| formula | space group | system | lab value | functional | remark | calculated band gap [eV] |
|---|---|---|---|---|---|---|
| LaPtSn2Si | I4mm | - | - | HSE06 hybrid DFT | - | 0.00 |
| Zn3InGaSe6 | R3m | - | - | HSE06 hybrid DFT | doubtful: the cells may differ in a second way, such as a distortion that only some of them made, so their differences needn't come from the stated change | 0.00 |
| Cs2AuBr | R-3m | with the lattice vectors of Cs2AuCl | - | WC | - | 2.95 |
| KLiTlTaSe4 | I222 | - | - | GGA-PBEsol | - | 1.92 |
| Pt2AgAu | P2/m | +1% (001) biaxial strain | - | HSE06 hybrid DFT | - | 0.00 |
| W3MoS2Se6 | P3m1 | +0.75% (0001) biaxial strain | - | DFT-LDA | - | 0.39 |
| IrPtAl2 | Cmme | - | - | r2SCAN meta-GGA | - | 0.00 |
| Zn3SeTe2 | Cc | - | - | DSH | - | 2.67 |
| Cu3Ni | R-3m | - | Cu0.75Ni0.25 (alloy, Fm-3m): band gap 0 eV (metallic, no gap) | TM | - | 0.00 |
| ordered Mg0.4Zn0.6O | Cm | - | Mg0.4Zn0.6O (alloy, wurtzite, P63mc): optical gap 4.35 eV (film, 298 K, direct-gap plot, excitonic edge, barrier layer, optical transmittance) | r²SCAN0 | - | 4.40 |
| Cu2ZrAs2 | P-3m1 | - | - | SG4 | - | 0.00 |
| BeCdSn2SbAs3 | Cm | -3.6% equibiaxial strain in (001), other strain components zero | - | HSE06 hybrid DFT | - | 0.24 |
| Nb2HgCl6 | C2/m | - | - | rVV10 | - | 0.00 |
| ZrSe3 | P21/m | -2% uniaxial strain along [010] | unstrained ZrSe3 (ZrSe3 type, P21/m): optical gap 1.25 eV | r²SCAN+D3(BJ) | - | 0.44 |
| Ca6S5Se | C2/m | - | - | HSE06 hybrid DFT | - | 3.31 |
| CdP2 | Pna21 | -1.5% uniaxial strain along [010] | unstrained CdP2 (phase not stated): band gap 2.02 eV | PBEsol+D3 | - | 1.36 |
| SrPdCl6 | R-3 | - | - | GLLB-SC | - | 2.51 |
| La3TaO7 | Cmcm | with the lattice vectors of Y3TaO7 | unstrained La3TaO7 (orthorhombic weberite, Cmcm): band gap 4.6 eV | HSEsol | - | 5.22 |
| AgTl3P2Se2 | P-4m2 | with the lattice vectors of AgIn3P2Se2 | - | r²SCAN+D3(BJ) | - | 0.00 |
| PtGe2 | Fm-3m | - | PtGe2 (Pnnm): band gap 0 eV (metallic, no gap) | optB88-vdW | - | 0.00 |
| Pt4ZnCuAl2 | Cmmm | - | - | HSE06 hybrid DFT | - | 0.00 |
| BeAg2GeS4 | I-4 | +1.12% shear deformation between [110] and [001] | - | r²SCAN0+SOC | - | 3.62 |
| Ga2AlPAs2 | I-4m2 | +1.6% equibiaxial strain in (001), other strain components zero | - | HSE06 hybrid DFT | - | 1.93 |
| β-Cu2HgI4 | I-42m | uniaxial strain ∥ [001]: +3% | Cu2HgI4 (I-42m): band gap 1.96 eV (film, optical measurement) | HSE06 hybrid DFT | - | 1.88 |